DFT results

compound, space group, system, lab value, functional, remark, result
trigonal magnesium iodide (MgI2), P3m1, "selenium-for-iodine substitution (Se_I) (site 3 of 6), site fraction 1/24", -, rVV10, -, ΔE_sub 1.9 eV
monoclinic ZrVO4, P2/c, -, -, HISS, doubtful, computed largest energy gap near the Fermi level 3.635 eV
(11-20) hexagonal Rb2KAs surface, P6_3/mmc, 14.6 Å thick layer, -, r2SCAN, -, CBM depth below vacuum 2.3 eV
triclinic ZrS2I2, P-1, "atomically thin sheet, thickness 1 layer", -, r2SCAN+D3(BJ)-ATM, -, IP 6.3 eV
trigonal Co9Ag7, P3m1, -, -, WC, -, density of electronic states g(E) within roughly 0.4 eV on either side of the Fermi level 0.850 states/eV per atom; spin polarization ratio near the Fermi energy -61.17 %; highest spin moment of any atom 1.773 μB
CaLaAuCu, F-43m, "Eu substituting for Ca, 1 in 8", -, WC, -, density of electronic states g(E) within roughly 0.4 eV on either side of the Fermi level 0.784 states/eV per atom; spin polarization ratio near the Fermi energy 14.93 %; net μ_spin per cell 7.02 μB; highest spin moment of any atom 6.715 μB
monoclinic TiAu4, C2/m, "indium-for-gold substitution (In_Au), site fraction 1/24", -, r2SCAN, -, lattice constant a 9.238 Å; unit-cell parameter b 4.044 Å; unit-cell parameter c 6.493 Å; ⟨d⟩ from the doped site to its 12 NNs 2.918 Å; volumetric strain based on volume per atom 0.961 %
tetragonal TiNb4C4, I4/m, -, -, MACE-MPA-0 (machine-learned potential), -, average volume per atom 12 Å3/atom
L12 NbRu3, Pm-3m, "Li substituting for Ru, 1 in 24", -, MACE-MPA-0 (machine-learned potential), -, ΔE_sub 0.7 eV
La8GeSe4S3, R-3m, "neutral La vacancy (next to 3 S and 3 Se), 32-atom cell, from the pure elements", -, r2SCAN+D3(BJ), -, E_form 2.6 eV
tetragonal YCoSi, P4/nmm, -, -, r2SCAN, -, density of electronic states g(E) within roughly 0.4 eV on either side of the Fermi level 0.665 states/eV per atom
ilmenite nickel(II) titanate, R-3, -, "ordered moment 2.25 μB (ilmenite, for Ni)", SCAN0, -, computed largest energy gap near the Fermi level 5.297 eV; computed energy gap between occupied and unoccupied states 5.297 eV; highest spin moment of any atom 1.763 μB
orthorhombic ferric arsenate (FeAsO4), Pmn2_1, -, FeAsO4 (P21/c): volume 12.36 Å³/atom (diffraction), r2SCAN, not the ground state, average volume per atom 11 Å3/atom
orthorhombic Pd3Sb2, Ibam, -, -, r2SCAN, -, density of electronic states g(E) within roughly 0.4 eV on either side of the Fermi level 0.371 states/eV per atom
(100) tetragonal Ti2VC3 surface, I4/mmm, 9.0 Å thick layer, -, HSE06, -, computed energy band gap 0.0 eV
(11-20) hexagonal In2PAs surface, P-6m2, 7.7 Å thick layer, -, PET-MAD-S 1.6 (machine-learned potential), -, surface energy γ 0.4 J/m^2
(100) tetragonal AuAl surface, P4/nmm, 10.6 Å thick layer, -, HSE06, doubtful: it includes the strain energy of another functional's geometry, surface energy γ 1.1 J/m^2
CdS, R3m, -, CdS (phase not stated): band gap 2.4 eV (bulk crystal), DD-r2SCANH, -, computed largest energy gap near the Fermi level 2.705 eV; computed energy gap between occupied and unoccupied states 2.705 eV
tetragonal CrMn2Ga, P4/mmm, -, -, r2SCAN, doubtful, magnetization M 1.0 μ_B/atom
(10-11) rhombohedral Y4Rh2Au surface, R-3m, 12.4 Å thick layer, -, BEEF-vdW, doubtful: it includes the strain energy of another functional's geometry, surface energy γ 1.2 J/m^2
(100) tetragonal Hf2Au3 surface, P4/nmm, 3.5 Å thick layer, -, PBEsol, -, surface energy γ 1.8 J/m^2
cubic Pa3As4, I-43d, "neutral arsenic vacancy (V_As), 28-site supercell, μ_As at the As-rich limit", -, HSE06, doubtful: it includes the strain energy of another functional's geometry, E_form 3.5 eV
tetragonal NiIn6, P4/mmm, "lead-for-indium substitution (Pb_In) (site 3 of 3), site fraction 1/24", -, r2SCAN+SOC, doubtful: it includes the strain energy of another functional's geometry, ΔE_sub 0.2 eV
tetragonal MnRuSe2, P-4m2, "atomically thin sheet, thickness 1 layer", -, HSE06+D3(BJ), doubtful, computed energy band gap 0.0 eV